DFT results

With PBE, we obtain for monoclinic Pb₄SSeTe₂ (P2/m) a mean distance from the Pb site to its 6 nearest neighbours of 3.172 Å.
With HSE06@PBE, we obtain for CdZn2HgSe2Te2 (Cmm2) (+2.25% shear strain between [010] and [100]) a theoretical smallest direct gap of 0.905 eV.
With PBEsol, we obtain for wurtzite BN a volume of 5.9 Å³ per atom. As measured, BN (F-43m) has a volume of 5.91 Å³/atom (diffraction).
Calculations on orthorhombic MoW₂Si₆ (C222) (+1.6% biaxial strain in the (100) plane, other dimensions held) with r2SCAN yield a mean distance to the nearest neighbour of 2.592 Å, a shortest distance from Mo to its first shell of neighbours of 2.601 Å and a longest distance from Mo to its first shell of neighbours of 2.722 Å.
With PBEsol, we obtain for tetragonal TiHfPb₂O₆ (P4/mmm) (remark: without LO-TO splitting) a top optical phonon of 751 cm⁻¹.
With PBEsol, we obtain for rutile GeO2 (P42/mnm) (remark: doubtful) a bulk modulus of 242 GPa. As measured, it has a bulk modulus of 259 GPa (tetragonal).
With r2SCAN+D3(BJ), we obtain for ZnGa2Te4 (Fmm2) (remark: doubtful: it includes the strain energy of another functional's geometry) an energy relative to the I-4 order of 7.566 meV/atom.
Calculations on PbVO2Se (P4/mmm) (on the lattice of PbZrO2Se) with PBE yield a net moment of 0.20 μB per atom.
With MACE-MPA-0+D3(BJ) (machine-learned potential), we obtain for t-Te (-0.75% uniaxial strain along [11-20]) (remark: doubtful: it relaxed to a cell whose proportions differ from the given one's by over 8%; without LO-TO splitting) a top optical phonon of 97 cm⁻¹. In experiments on unstrained Te (crystalline tellurium (helical chains), P3121), the highest zone-centre phonon is 144 cm⁻¹ (Raman spectroscopy).
Calculations on orthorhombic CrW₃O₁₂ (Pmm2) with r2SCAN yield a volume of 13.6 Å³ per atom.
Calculations on TiO2 (P3221) (+0.8% biaxial strain in the (0001) plane) with LAK yield an energy relative to the unstrained cell of 0.445 meV/atom and a mean in-plane stress, positive in tension of 0.501 GPa.
With PET-MAD-S 1.6 (machine-learned potential), we obtain for cubic Y₃SiN₄Br (P-43m) a volume of 16.1 Å³ per atom.
With SevenNet-0 (machine-learned potential), we obtain for B2 CoTi (Pm-3m) (remark: without LO-TO splitting) a top optical phonon of 147 cm⁻¹.
Calculations on YSc2B3N6 (C2) with PBEsol yield a mean electron mass of 0.84 electron masses.
With WC, we obtain for orthorhombic ZnHg₃Te₄ (Cmmm) (remark: doubtful: it includes the strain energy of another functional's geometry) an energy of formation of -0.12 eV per atom.
Calculations on SnSi3O8 (P3) (at 1.5 GPa) with PBEsol yield a volume of 16.8 Å³ per atom.